Ga2Ru in Fddd, no. 70 was studied in RPBE, where its volume equals 14.8 Å³ per atom.
Within HSE06, ilmenite-type sodium bismuthate(V) is found to have a volume of 14.4 Å³ per atom. Measurements on it find a volume of 14.30 Å³/atom (diffraction).
Within vdW-DF-cx, antifluorite lithium sulphide is found to have a volume of 15.5 Å³ per atom. In experiments on it, the volume is 15.62 Å³/atom (diffraction).
La3Ni in Pnma, no. 62 was studied in LAK, where its volume equals 33.7 Å³ per atom.
Within LDA, CsLu7S11 in Cmce, no. 64 is found to have a volume of 23.5 Å³ per atom. In the lab, it shows a volume of 25.13 Å³/atom (293 K, diffraction).
Within HSE06+D3, hcp Tc in P63/mmc is found to have a volume of 13.5 Å³ per atom. As measured, it has a volume of 14.30 Å³/atom (diffraction).
zircon-type scandium orthophosphate in I41/amd, no. 141 was studied in AM05, where its volume equals 10.5 Å³ per atom. Experimentally, ScPO4 (I41/amd) has a volume of 10.50 Å³/atom (diffraction).
Within PBE0, Al2Li3 in R-3m, no. 166 is found to have a volume of 16.1 Å³ per atom.